compound	space group	system	method	remark	result	experiment
CsErCdTe3	Cmcm	(010) surface	r2SCAN+rVV10	4f levels left out	E_vac − E_VBM 2.8 eV	-
Zn₂Ti₃O₈(101̄3) slab	P6₃mc	-	r2SCAN+U	-	surface energy per unit area 1.0 J/m^2	-
NbAs	I41md	(110) surface	DFT-r2SCAN	-	surface energy per unit area 2.0 J/m^2	-
CuMnGaS₃	Cm	-	DFT-r2SCAN	-	formation energy per atom -0.8 eV/atom	-
Bi₂In₄Se₉	P3̄c1	temperature: 300, bands: hse06, carriers: electrons, doping: 19	AMSET without the carriers' screening of phonons (r2SCAN's bands fitted to HSE06's, without spin-orbit coupling)	-	n-type carrier mobility at 300 K computed with AMSET 157 cm²/(V s); AMSET electron mobility along the second-best axis at 300 K 206 cm²/(V s); relative contribution of polar optical phonons to electron scattering in the pure crystal at 300 K 99 %; 1/τ_POP (electrons, pure crystal, 300 K) 49.1 per ps; AMSET-calculated mobility at 300 K for an electron concentration of 10¹⁹ cm⁻³ 111 cm²/(V s); electron conductivity σn at 300 K (10¹⁹ electrons/cm³, AMSET) 178 S/cm	-
Hf2ZrGeO8	I-42m	-	an optimally tuned hybrid (PBE-based, with a spin-orbit correction)	-	offset of the lowest direct gap above the band gap, calculated with the optimally tuned hybrid 0.10 eV	-
La₂BC	C2/m	-	DFT-r2SCAN	-	formation energy per atom -0.4 eV/atom	-
Fe2Co2Ge	R-3m	-	DFT-r2SCAN	-	compression modulus 200 GPa	-
TaV2C	P4/nmm	-	anisotropic Eliashberg theory in PBEsol	-	superconducting transition temperature from anisotropic Eliashberg theory 2.1 K	-
benitoite-type BaTiSi₃O₉	-	-	DFT-r2SCAN	-	compression modulus 120 GPa	bulk modulus 117.9 GPa (benitoite, low-pressure hexagonal, single crystal, single-crystal X-ray diffraction compression)
Ba₄Ag₃Mn₂O₄S₄(001) slab	Ibam	-	DFT-r2SCAN	-	surface energy per unit area 0.6 J/m^2	-
LaCuZn	Imma	-	Meep, on r2SCAN	-	ER of the wire-grid polarizer (WGP) at 365 nm 23.1 dB; WGP transmission T (λ = 365 nm) 66 %	-